Computed values

With DFT-r2SCAN, we obtain for orthorhombic Be₄RuCo₃ (space group No. 42) (remark: the magnetic order is undecided) a net magnetization of 0.5 μB/atom.

Calculations on trigonal ZrRbCsF₆ (space group No. 156) with DFT-r2SCAN yield a cell volume per atom of 19 Å³/atom.

Calculations on rhombohedral LaAgO₂ (space group No. 166) with DFT-PBEsol yield a crystallographic density Dx of 6.11 g/cm³.

With r2SCAN0, we obtain for monoclinic BeLiPO₄ (space group No. 7) a net magnetization of 0.0 μB/atom.

With HSEsol, we obtain for orthorhombic AgRb₂I₃ (space group No. 62) an enthalpy of formation of -1.2 eV per atom.

With r2SCAN+rVV10, we obtain for Rb2MnBr5 (space group P4/mmm) a computed band gap Eg of 0.8 eV.

Calculations on tetragonal OsMgCeSi (space group No. 129) with DFT-r2SCAN yield a max. atomic moment of 1.00 Bohr magnetons, a magnetic polarization J of 0.00 T, an unsigned degree of spin polarisation at EF of 0.0 % and an E(lowest non-FM order) − E(FM) of -5 meV per magnetic atom.

Calculations on orthorhombic La₂SiB₇ (space group No. 26) with DFT-r2SCAN yield a bulk modulus B of 159 GPa.

With a test of r2SCAN's magnetic order (no splitting calculated), we obtain for orthorhombic CuMn₂NaAs₂ (space group No. 38) an average altermagnetic spin splitting (HSE06) of 0.000 eV.

With diffusion Monte Carlo on cohesion (with LDA's fixed nodes, against r2SCAN+rVV10), we obtain for orthorhombic H₃OF (space group No. 62) a DMC correction to the cohesive energy of -0.03 eV per atom.

With r2SCAN+rVV10, we obtain for tetragonal BaAg₄CsTe₄ (space group No. 123) a crystallographic density Dx of 6.67 g/cm³, a signed distance to the hull of all other phases (positive above) of 36 meV per atom, an E_coh of 3.26 eV per atom and a DOS(EF) of 0.52 per eV per atom.

With r2SCAN+U+rVV10, we obtain for monoclinic MnCoZn₂O₄ (space group No. 6) a cell volume per atom of 12 Å³/atom.

With r2SCAN+rVV10, we obtain for monoclinic OsNaTeO₆ (space group No. 13) a max. atomic moment of 1.12 Bohr magnetons, a magnetic polarization J of 0.00 T and an E(lowest non-FM order) − E(FM) of -134 meV per magnetic atom.

With DFT-r2SCAN, we obtain for trigonal Cu₃KS₂ (space group No. 164) an enthalpy of formation of -0.6 eV per atom.

With DFT-r2SCAN, we obtain for rhombohedral AlV₂B₆ (space group No. 166) (NM calculation) an enthalpy of formation of -0.5 eV per atom.

Calculations on orthorhombic K₂P₃ (space group No. 69) with r2SCAN+rVV10 yield an enthalpy of formation of -0.6 eV per atom.

Calculations on YTh2SiN5 (space group P4/ncc) with G0W0 with the Bethe-Salpeter equation (from r2SCAN) yield a computed G0W0+BSE optical gap of 2.82 eV, a lowest G₀W₀-BSE excitation energy at Q = 0 of 2.84 eV and a computed binding energy of the exciton associated with the optical gap of 0.17 eV.

Calculations on WMoBr4Cl2 (space group C2/m) with r2SCAN+U+rVV10 yield an enthalpy of formation of -0.9 eV per atom.

With DFT-HSE06, we obtain for hexagonal K₃Te₂Se (space group No. 189) a computed band gap Eg of 1.0 eV.

Calculations on monoclinic YCCl (space group No. 12) with r2SCAN+rVV10 yield an enthalpy of formation of -1.5 eV per atom.

Calculations on LuMgPb (space group I4/mmm) with DFT-r2SCAN yield a cell volume per atom of 25 Å³/atom.

Calculations on YIrB (space group P42/mmc) with DFT-PBE yield a net magnetization of 0.0 μB/atom.

With DFT-r2SCAN, we obtain for orthorhombic Al₃CoRe₅ (space group No. 42) a net magnetization of 0.0 μB/atom.

Calculations on Th3Ir2CuGa3 (space group P-62m) with DFT-r2SCAN yield a net magnetization of 0.0 μB/atom.

Calculations on SrNi3Cu2Si3 (space group Cmcm) with DFT-r2SCAN yield an enthalpy of formation of -0.4 eV per atom.

With DFT-r2SCAN, we obtain for BaCe2EuO6 (space group Pmc21) a shear modulus of 51 GPa and a Young's modulus E of 135 GPa.

Calculations on monoclinic Al₂CdSeS₃ (space group No. 4) with DFT-r2SCAN yield an enthalpy of formation of -1.1 eV per atom.

Calculations on tetragonal MgK₂C₄ (space group No. 134) with DFT-r2SCAN yield a cell volume per atom of 22 Å³/atom.

Calculations on orthorhombic RhSbTe (space group No. 29) with DFT-r2SCAN yield a net magnetization of 0.0 μB/atom.

Measurements on EuLiH3 (Pm-3m) find a volume of 10.87 Å³/atom (diffraction). Calculations on perovskite EuLiH₃ with r2SCAN+rVV10 yield a cell volume per atom of 10 Å³/atom.

Calculations on Al3PSe3 (space group Pm) with DFT-r2SCAN yield a computed band gap Eg of 1.7 eV.

Calculations on Ni2MnSe3 (space group P-6m2) with r2SCAN linear response, Monte Carlo yield a linear-response Néel temperature TN of 597 K.